Calculated properties

DFT-PBEsol predicts that tetragonal Ba4O12SnZr3 in P4/mmm, tetragonal ((001) in-plane biaxial strain of -1%) has a computed band gap of 2.92 eV.
DFT-PBEsol predicts that tetragonal HfO6RuSr2 in P4/mmm, tetragonal has a density of states within about 0.2 eV of the Fermi level of 0.403 states/eV per atom, a spin polarisation near the Fermi level of 2.46 % and a largest spin moment on one atom of 0.742 μB.
SevenNet-l3i5+D3(BJ) (machine-learned potential) predicts that trigonal ordered GaTe0.25Se0.75 in P3m1, trigonal (+2.4% [11-20] uniaxial strain) (remark: without LO-TO splitting) has a highest zone-center phonon of 271 cm⁻¹.
DFT-r2SCAN gives orthorhombic AlGa2N3 in Imm2, orthorhombic a static dielectric constant of 9.2.
r2SCAN+rVV10 gives NbMoSe3S in P3m1 (+1.5% biaxial strain in the (0001) plane) (remark: doubtful: it includes the strain energy of another functional's geometry) an energy relative to the unstrained cell of -4.370 meV/atom.
DFT-PBEsol predicts that Ag2NiSn in Pm (+1.5% biaxial strain in the (001) plane) has a lattice constant a of 5.271 Å, a lattice constant b of 4.512 Å, a lattice constant c of 5.555 Å, a density of 9.885 g/cm³, a mean distance to the nearest neighbour of 2.683 Å and a shortest distance from Sn to its first shell of neighbours of 2.618 Å.
DFT-PBEsol predicts that tetragonal AgO7ScTa2 in P4/mmm, tetragonal has a hole mass (harmonic mean over directions) of 1.153 m_e.
DFT-PBE predicts that orthorhombic O6Pb2SnTi in Pmm2, orthorhombic ((001) in-plane biaxial strain of +0.5%) has a volume of 13.8 Å³ per atom.
In the lab, TaCl5 (C2/m) shows a formation enthalpy of -857 kJ/mol (298 K). DFT (LDA) gives monoclinic tantalum(V) chloride in P2_1/c, monoclinic (remark: doubtful: it includes the strain energy of another functional's geometry) a formation energy of -1.45 eV per atom.
DFT (LDA) gives tetragonal AlHfZn2 in P4/mmm, tetragonal a formation energy of -0.36 eV per atom.
Experiment gives Ga2O3 (R-3c) a = 4.982, c = 13.433 Å (α (corundum)) and a density of 6.48 g/cm³ (α, 293 K). DFT-PBEsol gives α-gallia a lattice constant a of 4.998 Å, a lattice constant c of 13.44 Å, a density of 6.425 g/cm³, a mean distance to the nearest neighbour of 1.929 Å, a shortest distance from O to its first shell of neighbours of 1.929 Å and a longest distance from O to its first shell of neighbours of 2.076 Å.
DFT-PBE predicts that monoclinic O6TiZn2Zr in C2/m, monoclinic ((001) in-plane biaxial strain of +1%) has a longest distance from O to its first shell of neighbours of 2.208 Å and a strain normal to the (001) plane of -0.832 %.
GFN1-xTB (tight binding) predicts that monoclinic Ge5Si7 in Cm, monoclinic has a volume of 22.9 Å³ per atom.
DFT-PBE gives CaSrTi2O6 in Pmm2 a density of 4.324 g/cm³, a mean distance to the nearest neighbour of 2.012 Å, a lattice constant a of 3.878 Å, a lattice constant b of 7.755 Å, a lattice constant c of 4.078 Å and a mean distance from the Ca site to its 12 nearest neighbours of 2.807 Å.
DFT (LDA) gives cubic ordered Ti0.5Hf0.5O2 in F-43m, cubic ((001) in-plane biaxial strain of +0.5%) an energy relative to the unstrained cell of 0.236 meV/atom and a mean in-plane stress, positive in tension of 0.289 GPa.
rev-vdW-DF2 gives hexagonal MoSeTe in P-6m2, hexagonal (remark: doubtful: the gap is so narrow that the bands may be inverted) a hole mass (harmonic mean over directions) of 1.001 m_e.
DFT (LDA) predicts that orthorhombic Cu2GeSe3 in Imm2 (+1% biaxial strain in the (001) plane, other dimensions held) has a density of states within about 0.2 eV of the Fermi level of 0.176 states/eV per atom, an energy relative to the unstrained cell of 2.227 meV/atom and a mean in-plane stress, positive in tension of 1.622 GPa.
DFT-HSE06 predicts that tetragonal Ca2O6SnTi in P4mm, tetragonal has a computed smallest direct gap of 4.170 eV.
DFT-PBEsol gives TlGeI3 in R3m (+0.8% uniaxial strain along [0001]) a volume of 39.7 Å³ per atom.
optB88-vdW predicts that Mo4Te3 in R-3m (remark: doubtful: it includes the strain energy of another functional's geometry) has a formation energy of 0.47 eV per atom.
PET-OMat-S (machine-learned potential) gives monoclinic SSe2TeZn4 in Pm, monoclinic a volume of 24.2 Å³ per atom.
DFT-PBEsol gives cubic AgZn in Pm-3m, cubic (lattice fixed to that of AgCd) a mean distance to the nearest neighbour of 2.868 Å and a mean distance from the Zn site to its 8 nearest neighbours of 2.868 Å.
Experiment gives unstrained Ga3Sc (Pm-3m) a band gap of 0 eV (a metal, no gap). DFT-PBE predicts that cubic Ga3Sc in Pm-3m, cubic (lattice fixed to that of LuGa3) has a computed band gap of 0.00 eV.
rev-vdW-DF2 predicts that monoclinic As2PdS6 in C2/m, monoclinic (lattice fixed to that of PdSb2S6) has a mean distance to the nearest neighbour of 2.293 Å and a mean distance from the As site to its 5 nearest neighbours of 2.607 Å.
PET-MAD-S 1.6 (machine-learned potential) predicts that orthorhombic ordered Ge1.5Sn1.5N4 in Imm2, orthorhombic has a volume of 11.6 Å³ per atom.
DFT (LDA) gives tetragonal ordered Hf0.75Zr0.25O2 in P-4m2, tetragonal ((001) in-plane biaxial strain of +1.2%) a volume of 10.8 Å³ per atom.
r2SCAN+rVV10 predicts that hexagonal S4SnTa in P-6m2, hexagonal has a density of states within about 0.2 eV of the Fermi level of 0.425 states/eV per atom.
DFT-PBEsol gives CoNiGeSi in P21 a density of states within about 0.2 eV of the Fermi level of 0.442 states/eV per atom.
DFT-PBE predicts that rhombohedral AuMn2NiSb2 in R3m, rhombohedral ((0001) in-plane biaxial strain of +1%) has a strain normal to the (0001) plane of -0.882 %.
PET-OMat-S (machine-learned potential) predicts that CoNi4Si10 in Immm (-3% biaxial strain in the (100) plane) has an energy relative to the unstrained cell of 17.68 meV/atom and a mean in-plane stress, positive in tension of -7.632 GPa.
DFT-PBE gives monoclinic Ca3Mg3N4 in P2/m, monoclinic a formation energy of -0.66 eV per atom.
PBE+D3(BJ) predicts that orthorhombic Cd2MgS4Zn in Pmmm, orthorhombic has a computed band gap of 0.21 eV.